Sc₄PtAuAg₆ (I4mm) was studied in DFT-r2SCAN, where its atomic volume equals 18.3 Å³ per atom.

SmNiRuGe2 (I-4m2) was studied in PET-OMat-S (machine-learned potential), where its atomic volume equals 17.4 Å³ per atom.

Within DFT (LDA), BeZnO₂ (I4̄2d) is found to have an atomic volume of 8.6 Å³ per atom.

Within DFT-r2SCAN, Cu₂HgGeS₄ (Fmm2) is found to have an atomic volume of 19.9 Å³ per atom. Experimentally, Cu2HgGeS4 (I-42m) has a volume of 19.84 Å³/atom (diffraction).

Within rVV10, C16H20S2 (P-1) (remark: doubtful: the cell isn't fully relaxed) is found to have an atomic volume of 9.1 Å³ per atom.

In₃GaTe₃Se (Cm) (ε_[010] = +0.75%, uniaxial) was studied in DFT-r2SCAN, where its atomic volume equals 28.0 Å³ per atom.

Within rVV10, krypton (Fm3̄m) is found to have an atomic volume of 42.2 Å³ per atom.

Fe₂Pt₅Zn (I4/mmm) (FM) was studied in DFT-r2SCAN, where its atomic volume equals 14.4 Å³ per atom.